LAK predicts that YLu2Au3 (P4/mmm, #123) has a reflectance at 589 nm of 53.77 %, a refractive index at 589 nm of 1.308, a refractive index at 193 nm of 1.872 and an extinction coefficient at 193 nm of 1.923.

DFT-r2SCAN gives Ti2Ir4Ni2B (I4/mmm, #139) a density of states within about 0.2 eV of the Fermi level of 0.623 states/eV per atom, a shear modulus (Hill average) of 104.0 GPa, a Young's modulus (Hill average) of 276.6 GPa, an elastic constant C11 of 480.2 GPa, an elastic constant C12 of 177.8 GPa and an elastic constant C13 of 189.2 GPa.

DFT (LDA) predicts that Co4CuRuAl2 (Cmmm, #65) has a net moment of 0.32 μB/atom.

HSE06@PBE predicts that scheelite-type calcium selenate has a calculated band gap of 5.65 eV.

DFT-r2SCAN predicts that In2Al5Sb6As (R3m, #160) has a density of 4.608 g/cm³, a mean distance to the nearest neighbour of 2.670 Å, a lattice constant a of 4.397 Å, a lattice constant c of 75.54 Å and a mean distance from the Sb site to its 4 nearest neighbours of 2.708 Å.

DFT-HSE06 predicts that Co2CuAl3 (P4/mmm, #123) (+1.5% equibiaxial strain in (100)) has a calculated band gap of 0.00 eV.

DFT-PBEsol gives Ga3AsSb2 (Cm, #8) a volume of 21.3 Å³/atom.

rVV10 gives C5H4N2S2 (P21/m) a volume of 11.8 Å³/atom.

DFT-r2SCAN gives TiCu2Al (Fm-3m, #225) a volume of 13.4 Å³/atom. Measurements on it find a volume of 13.66 Å³/atom (diffraction).

DD-RSH-CAM gives CFN (I4mm, #107) (at a pressure of 4 GPa) a calculated smallest direct gap of 11.30 eV.

WC gives antiperovskite Ba3SnO (Pm-3m, #221) (+1.5% [001] uniaxial strain) an energy relative to the unstrained cell of 1.491 meV/atom and a uniaxial stress, positive in tension of 0.988 GPa.

DFT-PBEsol gives CaMnSb2 (P4/nmm) (-1.5% biaxial strain in the (001) plane) a net moment of 0.00 μB/atom.

DFT-PBEsol gives ZrTa3Pt2Ge4 (P1, #1) a volume of 16.6 Å³/atom.

rev-vdW-DF2 predicts that HfV2Se6 (C2/m, #12) (using the HfPt2Se6 cell parameters) has a net moment of 0.25 μB/atom.

DFT-HSE06 gives caesium lead triiodide (Cmcm, #63) an energy of formation of -1.21 eV/atom. Measurements on CsPbI3 (Pnma) find a formation enthalpy of -538.9 kJ/mol (solution calorimetry in DMSO).

DFT-r2SCAN gives SrCaIr2O6 (C2/m, #12) a net moment of 0.19 μB/atom.

PET-MAD-S 1.6 (machine-learned potential) gives Ti5Ga3 (Cmmm, #65) an energy of formation of -0.42 eV/atom.

MS-PBEl gives LiFe3C (Pm-3m, #221) a volume of 10.7 Å³/atom.

AM05 predicts that Ti2Ni4AlGa (P4/mmm, #123) (remark: doubtful: it relaxed to a cell whose proportions differ from the given one's by over 8%) has a volume of 12.4 Å³/atom.

EAM (force field) predicts that Fe3Pd (Immm, #71) has a shear modulus (Hill average) of 68.74 GPa, a Young's modulus (Hill average) of 183.1 GPa, a Poisson's ratio (Hill average) of 0.332, a longitudinal speed of sound in a polycrystal of 5.435 km/s, a transverse speed of sound in a polycrystal of 2.726 km/s and an elastic Debye temperature of 394.4 K.

DFT-r2SCAN gives ScNi4Zn (F-43m, #216) a volume of 12.5 Å³/atom.

DFT-HSE06 predicts that Ag4Y3SbO4S4 (I4mm, #107) has a calculated smallest direct gap of 2.616 eV.

DFT (LDA) predicts that CuSnSb2 (I-42d, #122) (+1.5% equibiaxial strain in (001)) has a density of states within about 0.2 eV of the Fermi level of 0.510 states/eV per atom.

SevenNet-0 (machine-learned potential) predicts that Cs2NaNbOBr5 (I4mm) has an energy of formation of -1.69 eV/atom.